Simulation summary

Formula, Space group, System, Method, Remark, Result, measured
ordered Zr0.5Ti0.5O2, P-42_1m, "ε_[001] = -1%, uniaxial", RS-DDH, -, calculated smallest direct gap 4.017 eV, "unstrained Zr0.5Ti0.5O2 (alloy, Pbcn): band gap 3.65 eV (diffuse reflectance at room temperature)"
Ru5Ni3, Cmmm, on the lattice of Co5Ni3, LDA, -, average DOS within approximately ±0.2 eV of the Fermi level 1.034 states/eV per atom, -
Pb4GeTe5, R-3m, -, PET-OMat-S (machine-learned potential), -, mean atomic volume 33.7 Å^3/atom, -
MnRh2Ga, I4/mmm, -, r²SCAN, -, average DOS within approximately ±0.2 eV of the Fermi level 0.608 states/eV per atom; average band velocity magnitude at E_F 3.198 10⁵ m/s; degree of spin polarisation around E_F 63.42 %; maximum local spin moment 3.819 μ_B, -
TeSeO4, Ima2, -, r²SCAN, -, calculated band gap 3.34 eV, -
Ir5Co, C2/m, spins parallel, rev-vdW-DF2, -, magnetic moment per atom 0.13 μ_B/atom, -
Ta6ON5, I4/mmm, -, HSE, -, calculated band gap 0.00 eV, -
Mo, Im-3m, -2.4% uniaxial strain along [001], r²SCAN, -, volumetric mass density 10.29 g/cm^3; nearest-neighbor distance averaged over all atoms 2.721 angstrom; smallest first-neighbour distance of molybdenum 2.721 angstrom; longest Mo–X distance (X = first-shell neighbor) 2.721 angstrom; average lateral strain 0.616 %, "unstrained Mo (Im-3m): density 10.19 g/cm³ (single crystal, 293 K)"
ordered YSc1.5Ga0.5N3, Pm, -, PET-OMAD-S (machine-learned potential), without LO-TO splitting, highest-frequency Γ mode without LO–TO splitting 636 1/cm, -
V6CrRu, Cmmm, at p = 5 GPa, r²SCAN, -, mean atomic volume 12.7 Å^3/atom, -
rock-salt KBr, Fm-3m, "ε_[111] = -1.5%, uniaxial", HSE, -, calculated band gap 5.52 eV, unstrained KBr (Fm-3m): band gap 7.4 eV
Nb5WCo4, P4/mmm, -, r²SCAN, -, average DOS within approximately ±0.2 eV of the Fermi level 1.043 states/eV per atom, -
C6H10O3, P32, at 2 GPa, GW (G0W0@HSE06), -, calculated smallest direct gap 8.447 eV, -
ScCr4C4, I4/m, -, SevenNet-0 (machine-learned potential), -, mean atomic volume 10.2 Å^3/atom, -
ThSi2-type YSi2, I4_1/amd, -, HSE, -, K_0 90 GPa, -
Co3Ge2S2, R-3m, +6.75% [0001]/[1-100] shear strain, LDA, -, magnetic moment per atom 0.06 μ_B/atom, -
Mg3SnSSe3, Cm, -, MACE-MPA-0 (machine-learned potential), -, enthalpy of formation -1.01 eV per atom, -
CaPb2Hf3O9, Cmmm, -, evGW@r2SCAN, -, calculated band gap 3.85 eV, -
Na3Ba3Sb2Bi, P-62m, -, BLYP, -, CBM effective mass 0.11 m_0, -
YVOSe2, C2/m, spin polarization neglected, BEEF-vdW, -, average DOS within approximately ±0.2 eV of the Fermi level 1.357 states/eV per atom, -
In7N2PAs4, Imm2, -, PET-OMAD-S+D3(BJ) (machine-learned potential), -, mean atomic volume 22.9 Å^3/atom, -
BaCa2NP, P4/mmm, at 1.5 GPa, GGA-PBEsol, -, mean atomic volume 23.4 Å^3/atom, -
ordered PbS0.5Se0.5, P4/mmm, -, LDA, doubtful: it includes the strain energy of another functional's geometry, enthalpy of formation -0.54 eV per atom, -
TaWNiAl, F-43m, -, HSE, doubtful: it includes the strain energy of another functional's geometry, enthalpy of formation -0.01 eV per atom, -